Calculated properties

- trigonal HgB2C8N8 (P-3m1), at a pressure of 1.5 GPa: B3PW91 calculated smallest direct gap 6.610 eV
- Sn2SeTe, sheet: DFT-HSE06 calculated smallest direct gap 0.923 eV
- C8H5ClN4 (P-1), +1% biaxial strain in the (001) plane, other dimensions held: HSE06+D3(BJ) (remark: doubtful: a control may not isolate what it is meant to, or may not be quite as described) calculated smallest direct gap 4.000 eV
- Al4SnSiTe2 (I-4), +2% biaxial strain in the (001) plane: SOGGA11-X calculated smallest direct gap 3.074 eV
- trigonal lanthanum lutetium oxide (LaLuO3) (P3m1): revTPSS calculated smallest direct gap 4.237 eV; vs experimental value: LaLuO3 (perovskite, Pnma): optical gap = 5.6 eV
- orthorhombic SrCu2SiSe4 (I222): DFT-HSE06 calculated smallest direct gap 1.323 eV, median energy of the optical transitions 6.130 eV
- SnPt3S8 (C2/m): PBE0 calculated smallest direct gap 2.509 eV
- orthorhombic Ge2N2O (Cmc21), -0.75% strain applied along the [100] axis: DFT-HSE06 calculated smallest direct gap 4.671 eV, energy relative to the unstrained cell 0.523 meV/atom, uniaxial stress, positive in tension -1.339 GPa
- LiVOsSn (F-43m): DFT-PBEsol (remark: doubtful: the gap is so narrow that the bands may be crossed or inverted) calculated smallest direct gap 0.797 eV
- tetragonal BaZrN2 (P4/nmm), -1.5% strain applied along the [001] axis: DSH calculated smallest direct gap 2.308 eV; vs experimental value: unstrained BaZrN2 (P4/nmm): smallest direct gap = 1.99 eV (298 K, diffuse reflectance)
- rhombohedral CSi5 (R32), (0001) plane strained biaxially by +0.5%: DFT (LDA) (remark: doubtful: the gap is so narrow that the bands may be crossed or inverted) calculated smallest direct gap 0.928 eV
- orthorhombic InGa3AsSb3 (Pmm2): DFT-HSE06 calculated smallest direct gap 0.484 eV
- tetragonal Be4CdTe5 (I-4m2): PBEsol0 calculated smallest direct gap 3.135 eV, median energy of the optical transitions 6.438 eV
- triclinic C2H8ClNOGe (P-1): rVV10 calculated smallest direct gap 3.612 eV
- monoclinic YAlCl6 (C2): B3LYP calculated smallest direct gap 6.312 eV
- orthorhombic Cs2SeS2 (Cmc21), -1% strain applied along the [001] axis: DFT-HSE06 calculated smallest direct gap 2.240 eV, hole mass (harmonic mean over directions) 3.745 m_e